First-principles data

At the r²SCAN level, CoRhSi2Sr2 [P-4m2] (biaxial ε_∥ = +2.4%, (001) plane) shows a lattice constant a of 4.080 Å, a lattice constant c of 8.826 Å, a density of 4.444 g/cm³, a mean distance to the nearest neighbour of 2.646 Å, a shortest distance from Sr to its first shell of neighbours of 3.250 Å and a longest distance from Sr to its first shell of neighbours of 3.345 Å.
According to HSE06, Al7Cu6Pd [P2/m] has a volume of 13 Å³ per atom.
At the PBEsol level, Ba2CoMg4Pt [Amm2] (Amm2 site ordering, fraction of unlike pairs = 44%) shows a volume of 25 Å³ per atom.
At the LDA level, F6GaKNi [P312] (↑↑↓ spin order) shows a largest spin moment on one atom of 1.623 μB and an energy relative to the parallel start of -0.761 meV per Ni atom.
According to BEEF-vdW, MnO8Pt3 [R-3m] has a volume of 13 Å³ per atom.
At the r²SCAN level, MnGaGe [P4/nmm] (spins alternating (110) planes) shows a density of 6.725 g/cm³ and a mean distance to the nearest neighbour of 2.519 Å.
According to SOGGA, phenanthrene (C14H10) (at 2 gigapascals) (remark: doubtful) has a mean electron mass of 2.40 electron masses.
At the vdW-DF-cx level, HgPb2Sn3Te6 [C2/m] (remark: doubtful: it includes the strain energy of another functional's geometry) shows an energy of formation of -0.3 eV per atom.
According to r²SCAN, KAgCl3 [R-3c] has a volume of 26 Å³ per atom.
According to MACE-MPA-0 (machine-learned potential), Ge3SSe4Sn2 [R3m] (remark: without LO-TO splitting) has a top optical phonon of 225 cm⁻¹.
According to HSE06, Gd3AlO [P-4m2] (at 3 GPa) has a density of states within about 0.4 eV of the Fermi level of 0.417 states/eV per atom and a largest spin moment on one atom of 7.099 μB.
According to r²SCAN, TeZn [Pnma] has a volume of 31 Å³ per atom. Measurements on TeZn (F-43m) find a volume of 28.08 Å³/atom (diffraction).
According to HSE06, Ge3Si4C3 [Cm] (at 16 GPa) (remark: doubtful: the k-mesh, or the interpolation on it, may be too coarse) has a density of states within about 0.2 eV of the Fermi level of 0.091 states/eV per atom.
According to GLLB-SC, C8H6ClN [P-1] has a mean electron mass of 4.65 electron masses.
According to r²SCAN, Ba4Au2SbP [P2/m] has a lowest optical phonon at the zone centre (negative if imaginary) of 16.19 cm⁻¹.
According to MACE-MPA-0 (machine-learned potential), H2N2TiZr [P4mm] (remark: without LO-TO splitting) has a top optical phonon of 1039 cm⁻¹.
At the MACE-MPA-0 (machine-learned potential) level, PbSrTi2O6 [I-42m] (at 4 GPa) shows a volume of 12 Å³ per atom.
According to PBEsol, Cu7W [Fm-3m] (lattice fixed to that of WCo7) has a net moment of 0.0 μB per atom.
According to PBEsol, Ba2FInO3 [P4/nmm] has a volume of 17 Å³ per atom.
At the r²SCAN level, NiPd2RuSi4 [Pm] shows a mean distance from the Ru site to its 6 nearest neighbours of 2.464 Å.
At the r²SCAN level, CrO12W3 [Cm] shows an energy of formation of -2.1 eV per atom.
At the CAM-B3LYP level, BiGaHf2Pt2 [P-4m2] shows a theoretical band gap of 3.2 eV.
According to PBEsol, ordered AlP0.625As0.375 [Amm2] (Amm2 site ordering, fraction of unlike pairs = 38%) has a volume of 21 Å³ per atom.
According to PBEsol+DMFT, CaNi2Sb2 [P4/nmm] has a largest lasting moment of a d shell in the paramagnet of 0.085 μB, a largest instantaneous moment of a d shell of 0.942 μB and a mass enhancement of the quasiparticles of 1.267.
At the PET-OMAD-S (machine-learned potential) level, Be2Hg2MgTe5 [R3m] shows a bulk modulus of 44 GPa.
According to r²SCAN, CdHfN2 [I41/amd] has an onset of strong absorption (10 per μm) of 3.122 eV, a reflectance at 589 nm of 28.06 %, a refractive index at 589 nm of 3.252, an extinction coefficient at 589 nm of 0.043, a refractive index at 193 nm of 2.211 and an extinction coefficient at 193 nm of 1.396.
According to optB88-vdW, AsHgSb [P3m1] has a density of states within about 0.2 eV of the Fermi level of 0.280 states/eV per atom.
At the PBEsol level, Pt2Si4TiW [P2/m] shows a volume of 15 Å³ per atom.
According to SevenNet-l3i5 (machine-learned potential), Al2Fe2Ir2MnTi [P-4m2] has a shear modulus (Hill average) of 75.10 GPa, a Young's modulus (Hill average) of 204.2 GPa, an elastic constant C11 of 368.5 GPa, an elastic constant C12 of 152.0 GPa, an elastic constant C13 of 215.7 GPa and an elastic constant C33 of 282.6 GPa.
At the r²SCAN+rVV10 level, NbS8Se2Sn4 [P3m1] shows an energy of formation of -0.6 eV per atom.
At the HSE06 level, GeAs4STe6 [P-3m1] shows a theoretical band gap of 0.5 eV.
According to PBEsol, OsAsSe [P21/c] has a hole mass (harmonic mean over directions) of 1.150 m_e.